DFT results

According to HSE06, rhombohedral AgScV₂Te₄ (R3m) has a calculated smallest direct band-gap energy Eg,dir of 1.41 eV.

At the r²SCAN, harmonic level, monoclinic MgAl₂SiN₄ (Pc) shows a r²SCAN maximum phonon frequency ω_max of 975 cm⁻¹, a minimum phonon frequency at zone-boundary points that double the primitive cell (r2SCAN, imaginary shown as negative) of 134 cm⁻¹ and an upper edge divided by lower edge of the lowest-frequency gap in the r2SCAN phonon spectrum (set to 1 without a gap) of 1.03.

At the HSE06 level, orthorhombic CaAuO₂ (Cmce) shows a calculated E_gap of 2.35 eV.

According to vdW-DF3-opt2, rhombohedral Ca₂N (R3̄m) has a mass density of 2.25 g/cm³, a formation energy ΔEcp relative to the most competing phases of -75 meV per atom and an electronic DOS g(EF) of 0.31 per eV per atom.

At the HSEsol level, tetragonal ordered Mg₀.₅Zn₀.₅P₂ (P4₁) (remark: without LO-TO splitting) shows an ω_max(Γ) of 494 cm⁻¹.

According to HSE06, triclinic NbSb₃O₇ (P1̄) has a calculated smallest direct band-gap energy Eg,dir of 3.17 eV, a calculated band gap including spin-orbit coupling of 3.13 eV, a mass density of 5.40 g/cm³ and a formation energy ΔEcp relative to the most competing phases of 56 meV per atom.

At the Boltzmann equation in PET-MAD, on a structure that the potential relaxed and DFT didn't level, monoclinic Cs₃Cu₅O₄ (C2/m) (temperature: 300) shows a mean LTC at 300 K (phonon Boltzmann equation, machine-learned force field) of 0.37 W/m·K, a lattice thermal conductivity (LTC) along the highest-LTC direction, MLFF-based BTE, 300 K of 0.51 W/m·K, a MLIP-BTE phonon thermal conductivity at 300 K, minimised over all directions of 0.23 W/m·K, a κL anisotropy (max/min) at 300 K from the phonon BTE with an ML potential of 2.17, a MLIP-BTE average κ_lat at 300 K with no isotope scattering of 0.37 W/m·K and a MLIP-BTE average phonon linewidth normalized by frequency at 300 K of 7.16 %.

According to strained cells' stresses (r²SCAN+rVV10), tetragonal ordered In₂Ga₂Ge₀.₅Si₀.₅Te₄ (P4̄) (temperature: 600, bands: hse06, carriers: electrons, doping: 19) has a longitudinal elastic constant cl (input to AMSET) of 63 GPa.

At the Boltzmann equation in r²SCAN+D4 level, SiTe (Cmc21) shows a ratio of coherence conductivity κc to total lattice thermal conductivity κL at 300 K (BTE with the r2SCAN functional) of 0.24 %, an isotropically averaged lattice contribution to the thermal conductivity at 300 K (vdW-corrected r2SCAN) of 9.7 W/m·K, a mean relative phonon linewidth at 300 K (BTE, r2SCAN) of 0.79 %, a smallest principal value of the lattice thermal conductivity tensor at 300 K from the Boltzmann transport equation with r²SCAN of 1.34 W/m·K and an anisotropy factor κ_lat(max)/κ_lat(min) at T = 300 K from the BTE with the r2SCAN meta-GGA of 10.59.

At the G0W0@r²SCAN level, BeSc2S4 (Fd-3m) shows a calculated G0W0+SOC direct band gap of 1.97 eV and a calculated ΔEg (direct minus fundamental, SOC-corrected G0W0) of 0.00 eV.

According to TASK, AgGaGeSe4 (I-4) has a TASK-calculated energy separation between the lowest direct gap and the fundamental gap of 0.08 eV.

According to DD-r²SCANH with spin-orbit coupling, InSi2P (P21) has a calculated E_gap of 1.34 eV.

At the r2SCAN level, the (0001) surface plane of hexagonal W₂N₃ (P6₃/mmc) shows a surface energy per unit area of 0.05 J/m².

At the HSE06+D3 level, rhombohedral SbSiTe₃ (R3̄) shows a mean atomic volume of 29.8 A^3/atom.

According to Boltzmann equation in r²SCAN, tetragonal Be₂SiO₄ (I4̄) (temperature: 300) has a BTE-calculated mean phonon thermal conductivity κph at 300 K using the r²SCAN functional of 83.27 W/m·K, a smallest principal value of the lattice thermal conductivity tensor at 300 K from the Boltzmann transport equation with r²SCAN of 78.05 W/m·K, an anisotropy factor κ_lat(max)/κ_lat(min) at T = 300 K from the BTE with the r2SCAN meta-GGA of 1.10, a mean relative phonon linewidth at 300 K (BTE, r2SCAN) of 0.33 % and a ratio of coherence conductivity κc to total lattice thermal conductivity κL at 300 K (BTE with the r2SCAN functional) of 0.13 %.

According to r2SCAN, calcium-ferrite-type CaGa2O4 (Pnma) has a mean atomic volume of 10.3 A^3/atom. In the lab, CaGa2O4 (P21/c) shows a volume of 13.29 Å³/atom (diffraction).